Crystal & Symmetry & System & Method & Remark & Result & observed \\
\hline
Hf3Pt5 & Pbam & - & vdW-DF-cx & doubtful: it includes the strain energy of another functional's geometry & ΔE$_{f}$ -1.05 eV/atom & - \\
monoclinic TiWAl$_{6}$ & C2/m, monoclinic & - & vdW-DF-C09 & - & electronic density of states near the Fermi level (within about 0.2 eV) 0.231 states/eV per atom & - \\
Ag2CO3 & P21/m & -0.75% uniaxial strain along [100] & r2SCAN meta-GGA & - & atomic volume 12.5 Å³/atom & unstrained Ag2CO3 (P21/m): volume 12.57 Å³/atom (diffraction) \\
VSnO4 & Pmc21 & - & GGA-PBEsol & - & atomic volume 12.2 Å³/atom & - \\
hexagonal AlB$_{5}$N$_{5}$P & P-6m2, hexagonal & - & MGGAC & - & electron effective mass m* 0.57 mₑ & - \\
BaSrTi2Sn4O12 & I4mm & - & M06-2X & - & calculated band gap 5.30 eV & - \\
Hf3SiO8 & I-42m & - & WC & doubtful: it includes the strain energy of another functional's geometry & ΔE$_{f}$ -3.49 eV/atom & - \\
trigonal Pb$_{4}$Sn$_{2}$Se$_{5}$Te & P3m1, trigonal & at 6 GPa & HSE06 hybrid DFT & doubtful: the k-mesh, or the interpolation on it, may be too coarse & atomic volume 26.8 Å³/atom & - \\
hexagonal Zr$_{3}$NbSb$_{2}$As$_{2}$ & P-6m2, hexagonal & - & SevenNet-0 (machine-learned potential) & - & atomic volume 21.8 Å³/atom & - \\
cubic ReFe$_{2}$Al & F-43m, cubic & - & PBEsol+DMFT & - & calculated band gap 0.00 eV & - \\
orthorhombic WMo$_{3}$S$_{6}$Se$_{2}$ & Imm2, orthorhombic & at 1 GPa & HSE06 hybrid DFT & - & calculated E$_{g}$ (direct) 1.518 eV & - \\
HfSi3Se8 & C2/m & - & SevenNet-l3i5 (machine-learned potential) & - & ΔE$_{f}$ -0.39 eV/atom & - \\